{"formula": "RhCo2", "sg": "Immm", "case": "(001) surface, 11.5 Å film", "xc": "DFT-PBEsol", "spin polarization around the Fermi energy [%]": -41.52, "largest local spin magnetic moment μ_spin [μB]": 1.931}
{"formula": "trigonal Ga2AlAs2Sb", "sg": "P3m1", "case": "Zn dopant on a Ga site (next to 1 As and 3 Sb), Zn doping level: 25%", "xc": "DFT (r2SCAN)", "theoretical gap between the highest occupied and lowest unoccupied levels [eV]": 0.000}
{"formula": "Mg2GeSiN4", "sg": "P21", "case": "Ga substituting for Si, 1 in 4", "xc": "PET-OMat-S (machine-learned potential)", "ΔE_sub [eV]": 3.41}
{"formula": "MgSnSTe", "sg": "R3m", "case": "(11-20) surface, 18.3 Å film", "xc": "HSE06@PBE", "CBM depth below vacuum [eV]": 3.45}
{"formula": "4H-tin(IV) sulfide", "sg": "P6_3mc", "case": "two-dimensional crystal, 1L nanosheet", "xc": "PET-MAD-S 1.6+D3(BJ) (machine-learned potential)", "energy of cleavage [J m⁻²]": 0.29}
{"formula": "ZnTe (zinc telluride)", "case": "(110) surface, film thickness 19.3 Å", "xc": "HSE06@PBE", "theoretical band-gap energy [eV]": 2.45, "measured": "bulk ZnTe (F-43m): band gap = 2.26 eV"}
{"formula": "WMoS2Se2", "sg": "Cm", "case": "sheet, 1 layer", "xc": "HSE06@PBE", "theoretical band-gap energy [eV]": 2.25, "measured": "WMoS2Se2 (alloy, P63/mmc): optical gap = 1.74 eV (nanostructure, UV-Vis absorbance)"}
{"formula": "trigonal In6P3As2Sb", "sg": "P3m1", "case": "Sn dopant on an As site (site 2 of 2), 1/6 substitution", "xc": "DFT-PBEsol", "remark": "doubtful", "net spin magnetisation per cell [μB]": 0.287, "largest local spin magnetic moment μ_spin [μB]": 0.025}
{"formula": "GeSi3C3Sn", "sg": "P3m1", "case": "(11-20) surface, 8.3 Å film", "xc": "PET-OMAD-S (machine-learned potential)", "surface energy γ [J m⁻²]": 1.02}
{"formula": "monoclinic Cd6TeS3Se2", "sg": "Cm", "xc": "DFT-PBE", "polycrystalline transverse sound velocity [km/s]": 1.735, "elastic-constant Debye temperature TD [K]": 189.4}
{"formula": "(110)-oriented chalcopyrite magnesium silicon arsenide surface", "sg": "I-42d", "case": "film thickness 4.2 Å", "xc": "HSEsol", "IP [eV]": 5.86}
{"formula": "tetragonal WGeSi", "sg": "I4mm", "xc": "revPBE", "mean density of states in a window of roughly ±0.2 eV centred on EF [states/eV per atom]": 0.170, "average band velocity magnitude at EF [10⁵ m/s]": 4.819}
{"formula": "(010)-oriented monoclinic MgCd2ZnTe4 surface", "sg": "Cm", "case": "film thickness 11.5 Å", "xc": "PET-OMat-S (machine-learned potential)", "surface energy γ [J m⁻²]": 0.22}
{"formula": "WO2", "sg": "P21/c", "xc": "DFT-PBEsol", "average distance from W to its 7 nearest neighbors [Å]": 2.070}
{"formula": "trigonal CoSO", "sg": "P3m1", "case": "two-dimensional crystal, 1L nanosheet", "xc": "rev-vdW-DF2", "remark": "doubtful", "mean density of states in a window of roughly ±0.2 eV centred on EF [states/eV per atom]": 0.955}
{"formula": "InGaSeTe", "case": "two-dimensional crystal", "xc": "DFT-PBEsol", "theoretical largest spacing between adjacent energy levels near the Fermi level [eV]": 0.402, "theoretical gap between the highest occupied and lowest unoccupied levels [eV]": 0.402}
{"formula": "AgAl3", "sg": "P4/mmm", "case": "neutral C interstitial, under -1% of biaxial strain in the (001) plane, 32-atom cell", "xc": "PBE+D3(BJ)", "mean density of states in a window of roughly ±0.4 eV centred on EF [states/eV per atom]": 0.306}
{"formula": "rhombohedral NaCrSe2", "sg": "R-3m", "case": "neutral Cr vacancy, supercell of 28 atoms", "xc": "DFT-PBEsol", "mean outward relaxation of the nearest neighbours around the defect [Å]": 0.151, "maximum atomic displacement in the host lattice [Å]": 0.162}
{"formula": "monoclinic SnGeSe4", "sg": "P2/m", "case": "two-dimensional crystal, 1L nanosheet", "xc": "DFT (LDA)", "CBM depth below vacuum [eV]": 5.72}
{"formula": "(100)-oriented rutile titania surface", "sg": "P4_2/mnm", "case": "film thickness 4.6 Å", "xc": "hybrid DFT (HSE06)", "IP [eV]": 9.03, "measured": "TiO2 (P42/mnm): ionisation energy = 7.67 eV (single crystal, (110) face, UPS work function plus XPS valence-band edge)"}
{"formula": "alpha-germanium monosulfide", "xc": "rev-vdW-DF2", "a [Å]": 10.57, "unit cell dimension b [Å]": 3.684, "unit-cell parameter c [Å]": 4.280, "measured": "a = 10.481, b = 3.646, c = 4.299 Å (diffraction, on the paper's own axes)"}
{"formula": "tetragonal Cd3MnS4", "sg": "I-42m", "case": "Ga dopant on a Cd site (site 2 of 2), 1/12 substitution", "xc": "DFT-PBE", "a [Å]": 5.821, "unit-cell parameter c [Å]": 11.60, "average distance from the dopant site to its 4 nearest neighbors [Å]": 2.449, "relative variation of the volume per atom [%]": -0.799}
{"formula": "GeSi7", "sg": "P1", "case": "Co substituting for Si (site 3 of 7), 1 in 28", "xc": "MACE-MPA-0 (machine-learned potential)", "ΔE_sub [eV]": 1.10}
{"formula": "rhombohedral vanadium(III) oxide", "xc": "hybrid DFT (HSE06)", "theoretical band-gap energy [eV]": 0.00, "measured": "V2O3 (monoclinic, C2/c): optical gap = 0.66 eV (low-temperature insulating phase)"}
{"formula": "tetragonal CoF2 (cobalt fluoride)", "sg": "P4_2/mnm", "case": "Al dopant on a Co site, 1/8 substitution", "xc": "DFT-PBE", "remark": "doubtful: the moment doesn't fit the electron count, so bands are partly filled on this k-mesh", "net spin magnetisation per cell [μB]": 2.682, "largest local spin magnetic moment μ_spin [μB]": 2.542}
{"formula": "tetragonal TiNbRu2", "sg": "P4/mmm", "xc": "DFT-PBEsol", "cell volume per atom [A^3/atom]": 14.7}
{"formula": "(10-11)-oriented ilmenite-type sodium niobium oxide surface", "sg": "R-3", "case": "film thickness 17.9 Å", "xc": "DFT-PBE", "mean nearest-neighbor separation [Å]": 1.980, "separation of the film's two opposite outermost atomic planes [Å]": 17.38, "shortest interatomic contact [Å]": 1.774}
{"formula": "hexagonal WMoSe4", "sg": "P-6m2", "case": "neutral Se-on-W antisite, supercell of 24 atoms", "xc": "r2SCAN+D3(BJ)", "remark": "doubtful", "net spin magnetisation per cell [μB]": 0.126, "largest local spin magnetic moment μ_spin [μB]": 0.089}
{"formula": "3R-molybdenum diselenide", "xc": "GLLB-SC", "theoretical band-gap energy [eV]": 1.16, "measured": "MoSe2 (3-layer polytype, R3m): optical gap = 1.4 eV (nanostructure, 2 layers, 4 K, photoluminescence)"}
{"formula": "zincblende cadmium(II) oxide", "xc": "DFT-PBE", "maximum phonon frequency at Γ (simulation cell) [1/cm]": 436.6}
{"formula": "rock-salt CaS", "sg": "Fm-3m", "case": "(110) surface, 10.0 Å film", "xc": "AM05", "surface energy γ [J m⁻²]": 0.94}
{"formula": "monoclinic Bi2SbAsSeTe5", "sg": "Pm", "xc": "PBE+D3(BJ)", "mass per unit volume [g/cc]": 7.181, "mean nearest-neighbor separation [Å]": 2.951, "a [Å]": 7.320, "unit cell dimension b [Å]": 4.223, "unit-cell parameter c [Å]": 10.24, "β (conventional cell) [deg]": 103.4}